Computed values

r²SCAN+rVV10 gives AuSeCl in P-1 a theoretical band-gap energy of 0.62 eV.
r2SCAN gives magnesium boron nitride (Mg₃BN₃) in P4/mmm (+1.5% (001) biaxial strain) a theoretical band-gap energy of 0.53 eV.
HSE06 predicts that the manganese zinc germanide MnZnGe in I4/mmm has a theoretical band-gap energy of 0.00 eV.
r²SCAN+rVV10 gives intermetallic CaScAg₂Pb₂ in P3̄m1 a theoretical band-gap energy of 0.00 eV.
revTPSS predicts that intermetallic RuPtGaAl in F4̄3m has a theoretical band-gap energy of 0.00 eV.
r²SCAN0 predicts that SrLu₂S₂H₄ in I4/mmm (+1% strain along the [100] axis, no transverse cell relaxation) has a theoretical band-gap energy of 2.13 eV.
HSE06 predicts that zinc titanium nitride (ZnTiN₂) in I4̄2d (+4.5% (001) biaxial strain, out-of-plane dimension fixed) has a theoretical band-gap energy of 2.87 eV.
HSEsol predicts that intermetallic Ta₂AuAl in P4/mmm has a theoretical band-gap energy of 0.00 eV.
HSE03+SOC gives the hafnium zirconium titanium nitride Hf₂ZrTi₃N₆ in C2/m (-1.6% [100] uniaxial strain) a theoretical band-gap energy of 0.00 eV.
rVV10 predicts that Sn₂PtS₃Se₃ in Cm has a theoretical band-gap energy of 0.51 eV.
optB86b-vdW gives the zirconium cobalt silicide Zr₂CoSi₂ in C2/m (-0.8% [010] uniaxial strain) a theoretical band-gap energy of 0.00 eV.
HSE06 gives TiSTe in P6₃mc a theoretical band-gap energy of 0.00 eV.
Experimentally, LaNbO4 (C2/c) has a band gap of 4.35 eV (monoclinic fergusonite, powder, UV-vis diffuse reflectance). r²SCANh gives fergusonite LaNbO4 in C2/c a theoretical band-gap energy of 5.17 eV.
PBEsol gives the zinc scandium tin nitride ZnSc₂SnN₄ in I4̄ a theoretical band-gap energy of 2.14 eV.
HSE06 predicts that intermetallic Sc₃Au₂Cu in P4/mmm has a theoretical band-gap energy of 0.00 eV.
HSE06 predicts that intermetallic Mg₆Cu₂Pd in P3̄m1 has a theoretical band-gap energy of 0.00 eV.
As measured, SrTa2O6 (Pnma) has a band gap of 4.4 eV (powder, diffuse-reflection absorption spectroscopy). GW (G0W0@r²SCAN) gives strontium metatantalate (SrTa₂O₆) in P4/mmm a theoretical band-gap energy of 3.62 eV.
HSE06 predicts that the hafnium vanadium oxide HfVO₄ in I4₁md (remark: doubtful) has a theoretical band-gap energy of 2.19 eV.
HSE03 predicts that Mn2CoSn in F-43m (-1.2% uniaxial strain along [111]) has a theoretical band-gap energy of 0.00 eV.
GW (G0W0@PBE) predicts that BeZn2CdSe4 in P-42m (on the lattice of BeZn2CdS4) has a theoretical band-gap energy of 3.08 eV.
HSE06 gives Ta₂V₄CN₂ in C2 a theoretical band-gap energy of 0.00 eV.
In experiments on unstrained Ag3AuSe2 (I4132), the band gap is 0.9 eV (powder, diffuse reflectance). HSE06 predicts that Ag3AuSe2 in R32 (on the lattice of Ag3AuS2) has a theoretical band-gap energy of 1.67 eV.
sX-LDA gives CSi₇ in R3 a theoretical band-gap energy of 0.00 eV.
optB88-vdW predicts that Pb₃Sn₂Se₄Te in R3m has a theoretical band-gap energy of 0.16 eV.
When unstrained PbO2 (β, P42/mnm) is measured, the optical gap is 1.7 eV. SCAN predicts that alpha-lead dioxide (+1% strain along the [100] axis, no transverse cell relaxation) has a theoretical band-gap energy of 0.00 eV.
DD-r²SCANH predicts that carbon tetrafluoride phase II (4 GPa) has a theoretical band-gap energy of 17.43 eV.
As measured, MgO2 (Pa-3) has an optical gap of 4.41 eV (nanostructure, UV-Vis absorption). HSE06 predicts that pyrite-type magnesium peroxide has a theoretical band-gap energy of 6.29 eV.
rSCAN predicts that intermetallic NbGa in Cmcm has a theoretical band-gap energy of 0.00 eV.
AM05 gives intermetallic Hf₂TiV₆Mn₃ in Immm a theoretical band-gap energy of 0.00 eV.
When unstrained LiO (P63/mmc) is measured, the optical gap is 3.0 eV (powder, 295 K, UV/Vis diffuse reflectance). HSE06 gives hexagonal lithium peroxide in P6₃/mmc (+0.8% (101̄0) biaxial strain) a theoretical band-gap energy of 4.16 eV.
PBEsol gives Ge3C in R-3m (+1.6% biaxial strain in the (0001) plane) a theoretical band-gap energy of 0.00 eV.
mBEEF predicts that Ta3Mo5 in P4/mmm has a theoretical band-gap energy of 0.00 eV.